Simulation summary

K2InBiI6 (space group R3) was studied in PET-MAD-S 1.6 (machine-learned potential), where its volume equals 46.8 Å3/atom.
BeZnHg3Te5 (space group Pm) (-1% biaxial strain in the (001) plane) was studied in PBEsol, where its volume equals 30.3 Å3/atom.
Within rSCAN, triclinic CsRb3Cd4O2Te4 (space group P1) is found to have a theoretical lowest direct band-gap energy E_dir of 1.880 eV.
Within r2SCAN, orthorhombic Zr3Se (space group Cmcm) is found to have a Debye temperature from elastic constants of 338.1 K.
Within MS1, Ti4Si2CN (space group P-3m1) is found to have a formation energy per atom of -0.99 eV per atom.
Within LDA (VWN), monoclinic PdCo2Pt5Ni2 (space group P2/m) is found to have a density of electronic states g(E) within roughly 0.2 eV on either side of the Fermi level of 1.259 states/eV per atom, a spin polarization ratio near the Fermi energy of -40.60 % and a largest single-site spin moment (m_max) of 1.857 μB.
Within MACE-MPA-0 (machine-learned potential), tetragonal Co3Pt (space group I4/mmm) (-4.5% strain along [001], no Poisson relaxation) is found to have a strain energy of 29.11 meV/atom and a σ_uniaxial (tensile > 0) of -17.51 GPa.
face-centered cubic argon (under biaxial strain of +0.8% in the (111) plane) was studied in r²SCAN+D3(BJ), where its average electron effective mass equals 0.57 m0. In the lab, unstrained Ar (solid, Fm-3m) shows an electron mass of 0.45 m_e (from Wannier series of CH3I impurity, impurity exciton spectra).
Within PBEsol, tetragonal CoPtRh3Al3 (space group P4mm) (remark: without LO-TO splitting) is found to have a highest optical phonon frequency at Γ of 405 cm⁻¹.
Within r2SCAN, orthorhombic Mg2Ni2Al (space group Immm) is found to have a ρ of 4.253 g/cc, a mean nearest-neighbour distance of 2.486 angstrom, an a-axis length of 3.826 angstrom, a b lattice parameter of 5.109 angstrom, a cell length c of 7.709 angstrom and a ⟨d_NN⟩ (Mg site, 15-fold coordination) of 2.965 angstrom.
Within PBEsol, NaCl-type potassium bromide is found to have an average electronic part of the relative permittivity of 2.615, an orientationally averaged refractive index in the long-wavelength limit of 1.617 and a n_e − n_o of 0.000. In experiments on it, the electronic permittivity is 2.33 (rock-salt, square of optical refractive index) and the refractive index is 1.52 (at 10000 nm).
Within SCAN, orthorhombic Ga2In2B2AsSb5 (space group Pmm2) is found to have a density of electronic states g(E) within roughly 0.4 eV on either side of the Fermi level of 0.048 states/eV per atom.
cubic YB12 (yttrium dodecaboride) (space group Fm-3m) was studied in PBEsol, where its volume equals 8.0 Å3/atom. As measured, it has a volume of 8.11 Å³/atom (diffraction).
As2OS2 (space group C2/m) was studied in HSE06+D3, where its mean distance between the As site and its first-shell neighbors equals 2.315 angstrom.
tetragonal AgCuBi2O2Se2 (space group P-4m2) was studied in PBEsol, where its theoretical E_gap equals 0.29 eV.
Within r²SCAN0, rhombohedral Hg2Zn3SSe4 (space group R3m) is found to have a theoretical lowest direct band-gap energy E_dir of 1.810 eV.